Calculated properties

TaNb2C3 in P-3m1 was studied in PBEsol, where its product of resistivity and electron mean free path in the ab plane equals 7.824 10⁻¹⁶ Ω m², its product of resistivity and electron mean free path along the c direction equals 8.098 10⁻¹⁶ Ω m², its ν (Hill average) equals 0.228, its polycrystalline longitudinal sound velocity equals 7.811 km/s, its polycrystalline transverse sound velocity equals 4.638 km/s and its Debye characteristic temperature from elastic data equals 687.6 K.
ZrHfCAs in P3m1 was studied in PBEsol, where its stiffness matrix element C13 equals 141.2 GPa, its stiffness matrix element C33 equals 227.2 GPa, its stiffness matrix element C44 equals 45.34 GPa, its orientationally averaged unscreened plasma frequency equals 3.587 eV, its free-carrier plasma energy in the ab plane equals 3.999 eV and its free-carrier plasma energy in the c direction equals 2.574 eV.
Within PBEsol, wurtzite GaP in P63mc (remark: doubtful) is found to have a static dielectric constant of 12. Experimentally, GaP (zincblende, F-43m) has a static permittivity of 11.1 (298 K).
rock-salt SrTe in Fm-3m (-0.8% biaxial strain in the (001) plane) was studied in WC, where its volume per atom equals 35 Å³ per atom.
Within r²SCAN, fluorite-type LuH2 (+2.25% equibiaxial strain in (001)) is found to have a DOS within ~0.2 eV of EF of 0.185 states/eV per atom, an average vF of 7.593 10⁵ m/s, an orientationally averaged unscreened plasma frequency of 5.196 eV, a free-carrier plasma energy in the ab plane of 5.228 eV, a free-carrier plasma energy in the c direction of 5.131 eV and a direction-averaged ρλ of 14.16 10⁻¹⁶ Ω m².
C11b CuHf2 was studied in r²SCAN (remark: doubtful: it includes the strain energy of another functional's geometry), where its formation energy per atom equals -0.1 eV per atom.
Within PBEsol, hcp Lu is found to have a bulk resistivity at room temperature of 38 micro-ohm cm. In experiments on Lu (P63/mmc), the resistivity is 60 μΩ cm (hcp, 298 K).
Within PBEsol, MoWCSi in Pmm2 is found to have a DOS within ~0.2 eV of EF of 0.461 states/eV per atom, an average vF of 3.975 10⁵ m/s, a G_Hill of 114.5 GPa, a Young's modulus (Voigt–Reuss–Hill average) of 300.2 GPa, an orientationally averaged unscreened plasma frequency of 4.320 eV and a direction-averaged ρλ of 12.72 10⁻¹⁶ Ω m².
ScGa2N3 in I-4m2 was studied in LDA, where its volume per atom equals 12 Å³ per atom.
Within PBEsol, geikielite (TiMgO3) is found to have a stiffness matrix element C33 of 270.7 GPa, a stiffness matrix element C44 of 82.36 GPa, a ν (Hill average) of 0.281, a polycrystalline longitudinal sound velocity of 8.686 km/s, a polycrystalline transverse sound velocity of 4.795 km/s and a Debye characteristic temperature from elastic data of 733.5 K. In the lab, it shows a longitudinal speed of sound of 8.38 km/s (ilmenite structure, polycrystal), a transverse speed of sound of 4.49 km/s (ilmenite structure, polycrystal) and a Debye temperature of 687 K (from elastic constants, from the density and sound velocities measured by Liebermann).
MgZnO2 in P-6m2 (-2% biaxial strain in the (0001) plane) was studied in PBEsol, where its stiffness matrix element C13 equals 101.0 GPa, its stiffness matrix element C33 equals 199.1 GPa, its stiffness matrix element C44 equals 80.36 GPa, its elastic strain energy equals 8.073 meV/atom, its mean in-plane stress (negative in compression) equals -5.554 GPa and its ν (Hill average) equals 0.357.
rock-salt TaC in Fm-3m (5 GPa) was studied in PBEsol, where its DOS within ~0.2 eV of EF equals 0.306 states/eV per atom, its average vF equals 9.762 10⁵ m/s, its G_Hill equals 239.6 GPa, its Young's modulus (Voigt–Reuss–Hill average) equals 590.5 GPa, its stiffness matrix element C11 equals 828.7 GPa and its stiffness matrix element C12 equals 137.2 GPa. Experimentally, TaC (B1, Fm-3m) at ambient pressure has a shear modulus of 220 GPa (300 K), a C11 of 595 GPa (single crystal, ultrasonics) and a C12 of 150 GPa (single crystal, neutron data). Experimentally, TaC (face-centered cubic, Fm-3m) at ambient pressure has a Young's modulus of 537 GPa.
AlAgTi in I4mm was studied in MACE-MPA-0 (machine-learned potential), where its bulk modulus B0 equals 116 GPa.
Within r²SCAN, ZB GaAs (+2.4% equibiaxial strain in (001)) is found to have a volume per atom of 23 Å³ per atom. As measured, unstrained GaAs (F-43m) has a volume of 22.59 Å³/atom (diffraction).
Within r²SCAN, CdTi2 in I4/mmm (-0.8% equibiaxial strain in (001)) (remark: without LO-TO splitting) is found to have a maximum zone-center phonon frequency (no LO-TO splitting) of 283 cm^-1.
Within PET-OMAD-S (machine-learned potential), FeSi-type AlPt (2.5 GPa) (remark: without LO-TO splitting) is found to have a maximum zone-center phonon frequency (no LO-TO splitting) of 344 cm^-1.
rutile MgF2 in P42/mnm (+2% uniaxial strain along [001]) was studied in PET-MAD-S 1.6 (machine-learned potential), where its elastic strain energy equals 2.183 meV/atom and its σ_uniaxial (tensile > 0) equals 3.243 GPa.
Within SevenNet-0 (machine-learned potential), HfV3CN3 in P4mm is found to have a bulk modulus B0 of 247 GPa.
alpha′-InAg3 was studied in MACE-MPA-0 (machine-learned potential), where its wavenumber of the lowest-lying optical phonon at the Brillouin zone centre (negative if imaginary) equals 81.96 cm^-1.
Within PBEsol, beta-NaN3 (input structure in space group R-3m) is found to have a mh* (harmonic average over directions) of 2.232 m₀, a stiffness matrix element C11 of 34.61 GPa, a stiffness matrix element C12 of 12.62 GPa, a stiffness matrix element C13 of 20.30 GPa and a stiffness matrix element C33 of 94.36 GPa.
rock-salt PbTe was studied in PBEsol, where its lattice parameter a equals 6.436 Å, its density ρ equals 8.341 g/cc and its average nearest-neighbor distance equals 3.218 Å. In the lab, it shows a = 6.454 Å (300 K) and a density of 8.16 g/cm³ (altaite, 293 K).
B1 CdO (+1.5% equibiaxial strain in (111)) was studied in r²SCAN, where its volume per atom equals 13 Å³ per atom. When unstrained CdO (Fm-3m) is measured, the volume is 12.95 Å³/atom (diffraction).
Within LDA, Cd3SrO4 in Pm-3m is found to have a formation energy referenced to the Fm-3m phases of CdO and SrO of 37.50 meV/atom.
Within PBEsol, GaBAs2 in R3m (-1.5% [0001] uniaxial strain) is found to have an elastic strain energy of 2.791 meV/atom and a σ_uniaxial (tensile > 0) of -3.188 GPa.